the zirconium tantalum aluminum carbide ZrTa₂AlC₂ (No. 194) was studied in r²SCAN, where its cell volume per atom equals 14 Å³/atom.
intermetallic Ca₂NiSn₆ (No. 225) was studied in r²SCAN, where its cell volume per atom equals 25 Å³/atom.
Within r²SCAN, CuGeSiP3 (Cm) is found to have a cell volume per atom of 18 Å³/atom.
the yttrium indium selenide YIn₃Se₆ (No. 146) was studied in r²SCAN, where its cell volume per atom equals 27 Å³/atom.
Br3 Hf1 Na1 O1 (No. 65) was studied in r²SCAN, where its cell volume per atom equals 27 Å³/atom.
O7 P2 Tl4 (No. 15) (no spin) was studied in r²SCAN, where its cell volume per atom equals 17 Å³/atom.
K5Nb12O32 (P2/m) was studied in r²SCAN, where its cell volume per atom equals 15 Å³/atom.
the barium palladium boride Ba₁₂Pd₂₃B (No. 156) was studied in r²SCAN, where its cell volume per atom equals 22 Å³/atom.
intermetallic CsPt₃In₂Ga₂ (No. 99) was studied in r2SCAN+rVV10, where its cell volume per atom equals 24 Å³/atom.
Within r²SCAN, Mg9W12(OH)2S24Br16 (P3) is found to have a cell volume per atom of 23 Å³/atom.
intermetallic MoRe₂Al₆ (No. 21) was studied in r²SCAN, where its cell volume per atom equals 15 Å³/atom.
the mercury cadmium zinc sulfide Hg₂CdZnS₄ (No. 3) was studied in r²SCAN, where its cell volume per atom equals 24 Å³/atom.
Experimentally, CsZn4As3 (P4/mmm) has a volume of 23.08 Å³/atom (200 K, diffraction). Within r2SCAN+rVV10, the cesium zinc arsenide CsZn₄As₃ (No. 123) is found to have a cell volume per atom of 23 Å³/atom.
Within r²SCAN, Li3YAu12 (Im-3m) is found to have a cell volume per atom of 17 Å³/atom.
As measured, C1 Si1 (R3m) has a volume of 10.36 Å³/atom (diffraction). C1 Si1 (No. 61) was studied in r²SCAN, where its cell volume per atom equals 11 Å³/atom.
Within r2SCAN+rVV10, Be12 C5 Mg1 N2 (No. 164) is found to have a cell volume per atom of 7 Å³/atom.
LiHgCd3InTe2Se4 (P-421m) was studied in r²SCAN, where its cell volume per atom equals 30 Å³/atom.
Within r2SCAN0, Au1 Br32 Ca16 Cs15 I16 (No. 8) is found to have a cell volume per atom of 40 Å³/atom.
the titanium nickel copper hydride TiNi₁₅Cu₁₄H₁₆ (No. 1) was studied in r²SCAN, where its cell volume per atom equals 8 Å³/atom.
Within r²SCAN, the zirconium tantalum germanide ZrTa₁₁Ge₂₄ (No. 21) is found to have a cell volume per atom of 16 Å³/atom.
Within rev-vdW-DF2, As15 C1 F79 O1 (No. 8) is found to have a cell volume per atom of 15 Å³/atom.
Within r²SCAN, the yttrium scandium sulfide YScS₃ (No. 70) is found to have a cell volume per atom of 23 Å³/atom.
Within r²SCAN, IrSi2 (P-3m1) is found to have a cell volume per atom of 16 Å³/atom.
Within r²SCAN, intermetallic Co₁₆OsPt₁₅ (No. 123) is found to have a cell volume per atom of 13 Å³/atom.